Crystal  Symmetry  Method  Remark  Result  experimental value
PuMnH8 (plutonium manganese hydride)  Fm-3m  r²SCAN  -  maximum local magnetic moment 4.75 μ_B; magnetization 0.83 T; unsigned degree of spin polarisation at EF 93 %; energy gain of the FM state over the most stable alternative spin configuration 15 meV per magnetic atom  -
Mn3FeH  P4/mmm  r²SCAN  -  maximum local magnetic moment 3.71 μ_B; magnetization 1.24 T; unsigned degree of spin polarisation at EF 21 %  -
LaCuAcO4 (lanthanum copper actinium oxide)  I4mm  r2SCAN+rVV10  -  maximum local magnetic moment 0.50 μ_B; magnetization 0.00 T; energy gain of the FM state over the most stable alternative spin configuration -96 meV per magnetic atom  -
ScMoBr6 (scandium molybdenum bromide)  Pmma  r2SCAN+U  -  maximum local magnetic moment 2.29 μ_B; magnetization 0.00 T; energy gain of the FM state over the most stable alternative spin configuration -102 meV per magnetic atom  -
AsN2Th2  P-3m1  r²SCAN  -  maximum local magnetic moment 0.29 μ_B; magnetization 0.05 T; unsigned degree of spin polarisation at EF 32 %; energy gain of the FM state over the most stable alternative spin configuration 6 meV per magnetic atom  -
intermetallic Zr2Co3Be  R-3m  r²SCAN  -  maximum local magnetic moment 1.38 μ_B; magnetization 0.44 T; unsigned degree of spin polarisation at EF 31 %; energy gain of the FM state over the most stable alternative spin configuration 0.0 meV per magnetic atom  -
EuMn2Sb2  P-3m1  r²SCAN  the magnetic order is undecided  maximum local magnetic moment 6.88 μ_B; magnetization 0.60 T; unsigned degree of spin polarisation at EF 92 %; energy gain of the FM state over the most stable alternative spin configuration -138 meV per magnetic atom  -
γ-manganese dioxide  C2/m  GGA-PBE  -  maximum local magnetic moment 2.31 μ_B; magnetization 0.00 T; energy gain of the FM state over the most stable alternative spin configuration -86 meV per magnetic atom  MnO2 (rutile, P42/mnm): ordered moment 2.34 μB (for Mn, neutron scattering)
K3Cu3NiF12  R-3m  r²SCAN  -  maximum local magnetic moment 1.57 μ_B; magnetization 0.10 T; unsigned degree of spin polarisation at EF 100 %  -
CoS2  Pnnm  r²SCAN  -  maximum local magnetic moment 1.06 μ_B; magnetization 0.27 T; unsigned degree of spin polarisation at EF 100 %; energy gain of the FM state over the most stable alternative spin configuration 41 meV per magnetic atom  CoS2 (pyrite type, Pa-3): ordered moment 0.882 μB (single crystal, for Co, 20 K, unpolarised neutron diffraction); CoS2 (pyrite, Pa-3): saturation moment per atom 0.3 μB
KSrUTe3 (potassium strontium uranium telluride)  C2/m  GGA-PBE  -  maximum local magnetic moment 2.72 μ_B; magnetization 0.16 T; unsigned degree of spin polarisation at EF 100 %; energy gain of the FM state over the most stable alternative spin configuration 1 meV per magnetic atom  -
GaCr4Se8 (gallium chromium selenide)  F-43m  r²SCAN  -  maximum local magnetic moment 2.85 μ_B; magnetization 0.45 T; unsigned degree of spin polarisation at EF 100 %; energy gain of the FM state over the most stable alternative spin configuration 24 meV per magnetic atom  -
12442-type As4Ca2F2Fe4K  -  r²SCAN  -  maximum local magnetic moment 2.88 μ_B; magnetization 0.00 T; unsigned degree of spin polarisation at EF 0.0 %; energy gain of the FM state over the most stable alternative spin configuration -290 meV per magnetic atom  -
MnNiSi (manganese nickel silicide)  P63/mmc  r²SCAN  -  maximum local magnetic moment 3.43 μ_B; magnetization 0.00 T; unsigned degree of spin polarisation at EF 0.0 %; energy gain of the FM state over the most stable alternative spin configuration -21 meV per magnetic atom  MnNiSi (phase not stated): saturation moment per atom 0.837 μB (4.2 K, at 21.6 kOe)
MnCoCuSn  F-43m  r²SCAN  -  maximum local magnetic moment 3.79 μ_B; magnetization 0.00 T; unsigned degree of spin polarisation at EF 0.0 %; energy gain of the FM state over the most stable alternative spin configuration -5 meV per magnetic atom  -
Co5H (cobalt hydride)  C2221  r²SCAN  -  maximum local magnetic moment 1.79 μ_B; magnetization 1.81 T; unsigned degree of spin polarisation at EF 61 %; energy gain of the FM state over the most stable alternative spin configuration 123.1 meV per magnetic atom  -
Na4FeOF4  I4/mmm  r²SCAN  -  maximum local magnetic moment 3.46 μ_B; magnetization 0.00 T  -
lanthanum cobaltite  Imma  r2SCAN+U  -  maximum local magnetic moment 2.95 μ_B  -
Tl4Cr8O25 (thallium chromium oxide)  P1  r2SCAN+U  -  maximum local magnetic moment 2.27 μ_B; magnetization 0.00 T; energy gain of the FM state over the most stable alternative spin configuration -5 meV per magnetic atom  -
MnPS4  I-4  r²SCAN  -  maximum local magnetic moment 3.66 μ_B; magnetization 0.34 T; energy gain of the FM state over the most stable alternative spin configuration 8 meV per magnetic atom  -
LiSrNpN3  Cmcm  r²SCAN  -  maximum local magnetic moment 1.19 μ_B; magnetization 0.00 T; energy gain of the FM state over the most stable alternative spin configuration -34 meV per magnetic atom  -
Cs2AgFeCl6  Fm-3m  r²SCAN  -  maximum local magnetic moment 3.95 μ_B; magnetization 0.00 T; energy gain of the FM state over the most stable alternative spin configuration -42 meV per magnetic atom  ordered moment 3.5 μB (for Fe, 1.5 K, neutron powder diffraction)
bismuth nickelate  R3c  r2SCAN+U  -  maximum local magnetic moment 1.41 μ_B; magnetization 0.20 T; unsigned degree of spin polarisation at EF 100 %; energy gain of the FM state over the most stable alternative spin configuration 38 meV per magnetic atom  BiNiO3 (P-1): ordered moment 1.76 μB (for Ni, 5 K, neutron powder diffraction)
BrClCo  Cc  r²SCAN  -  maximum local magnetic moment 2.44 μ_B; magnetization 0.00 T; energy gain of the FM state over the most stable alternative spin configuration -34 meV per magnetic atom  -